## InSc₂YN₄ (I4/mmm, tetragonal), +2% [110] uniaxial strain, lateral dimensions fixed
DD-RSH-CAM results
calculated smallest direct gap: 1.814 eV

## GaYCO (R3̄m, rhombohedral)
HSE06 results
calculated smallest direct gap: 2.613 eV

## cadmium gallate (P4̄2m, tetragonal)
HSEsol results
calculated smallest direct gap: 3.023 eV
measured: CdGa2O4 (Fd-3m): band gap = 3.5 eV (powder, diffuse reflectance)

## calcium telluride (P6₃/mmc, hexagonal), P = 1.5 GPa, initial structure: wurtzite
HISS results
calculated smallest direct gap: 3.498 eV

## Pb₂SSe (C2/m, monoclinic), (001) plane strained biaxially by -2%
HSE12s results
calculated smallest direct gap: 0.577 eV
energy relative to the unstrained cell: 7.765 meV/atom
mean in-plane stress, positive in tension: -2.282 GPa
measured: unstrained PbS0.5Se0.5 (alloy, Fm-3m): band gap = 0.33 eV (300 K)

## Cu₃Na₂KP₂ (R3̄m, rhombohedral)
Hartree-Fock results
calculated smallest direct gap: 7.348 eV

## AlInPSb (Pmm2, orthorhombic), -3% (001) biaxial strain, out-of-plane dimension fixed
HSE06 results
calculated smallest direct gap: 0.962 eV

## TlCdRhCl6 (P312)
r2SCAN results
calculated smallest direct gap: 2.111 eV

## Cd2HgSeTe2 (C2)
DD-PBE0 results
calculated smallest direct gap: 1.071 eV

## Na₈SF₆ (R3̄, rhombohedral)
HSE06 results
calculated smallest direct gap: 4.172 eV

## CsO₃Cl (P2₁/m, monoclinic)
PBEsol results
calculated smallest direct gap: 5.496 eV

## MgGeAs2 (I-42d), at 2 GPa
mBJ results
calculated smallest direct gap: 1.778 eV

## KNaCs2Se2 (P4mm)
HSE06 results
calculated smallest direct gap: 2.306 eV
median energy of the optical transitions: 5.926 eV

## Sn₂CdZnO₆ (R3, rhombohedral)
HSE06 results
calculated smallest direct gap: 2.729 eV

## CsN3 (R-3m)
SCAN0 results
calculated smallest direct gap: 6.218 eV

## chalcopyrite silver aluminum sulfide (I4̄2d, tetragonal), +2% [001] uniaxial strain, lateral dimensions fixed
HSE06 results
calculated smallest direct gap: 3.114 eV
measured: unstrained AgAlS2 (I-42d): band gap = 3.13 eV (single crystal, room-temperature gap)

## B₂NP (I4̄2d, tetragonal), +2% [100] uniaxial strain, lateral dimensions fixed
vdW-DF-cx results
calculated smallest direct gap: 2.188 eV

## B₂AsSb (R3m, rhombohedral), -3% [11̄00] uniaxial strain
GW (G0W0 from HSE06) results
calculated smallest direct gap: 2.354 eV

## PbSrSeO₆ (P312, trigonal)
HSE06 results
calculated smallest direct gap: 3.196 eV

## orthorhombic perovskite potassium niobate, (010) plane strained biaxially by -1.6%
DD-r²SCANH results
calculated smallest direct gap: 5.129 eV

## cinnabar-phase cadmium telluride, +1% [11̄00] uniaxial strain, lateral dimensions fixed
DD-RSH-CAM results
calculated smallest direct gap: 0.980 eV
measured: unstrained CdTe (F-43m): band gap = 1.49 eV (300 K)

## Be₂MgSeS₂ (Cc, monoclinic), -1.2% [001] uniaxial strain
LDA results
calculated smallest direct gap: 2.836 eV

## Mg3Hg2Se5 (R3m)
GW (G0W0 from r²SCAN) results
calculated smallest direct gap: 1.375 eV

## In₂SeS (Cm, monoclinic), +2% [010] uniaxial strain
HSE06+D3(BJ) results
calculated smallest direct gap: 2.001 eV

## Y₂CN₂O₂ (P3̄m1, trigonal), (0001) plane strained biaxially by +1.5%
DD-RSH-CAM results
calculated smallest direct gap: 6.095 eV

## AgYBaTe₃ (Cmcm, orthorhombic)
TASK results
calculated smallest direct gap: 2.026 eV

## tantalum pentoxide (Cmmm, orthorhombic), initial symmetry P2/m
r²SCAN0 results
calculated smallest direct gap: 5.304 eV
measured: Ta2O5 (Amm2): band gap = 4.0 eV (powder, diffuse reflectance)

## In2Ga3BP6 (Pmm2), on the lattice of In2Ga3BAs6
optB88-vdW results
remark: doubtful: the gap is so narrow that the bands may be crossed or inverted
calculated smallest direct gap: 0.044 eV

## BaNaP (P4/nmm, tetragonal)
B3PW91 results
calculated smallest direct gap: 1.682 eV

## B1 barium telluride, 0.5 GPa
B3PW91 results
calculated smallest direct gap: 2.972 eV

## Pb3S2Se (Immm)
HSE06 results
calculated smallest direct gap: 0.852 eV

## Fr2CuAgTiSe4 (C222), on the lattice of Fr2CuAgTiTe4
r²SCAN+D3(BJ)-ATM results
calculated smallest direct gap: 1.875 eV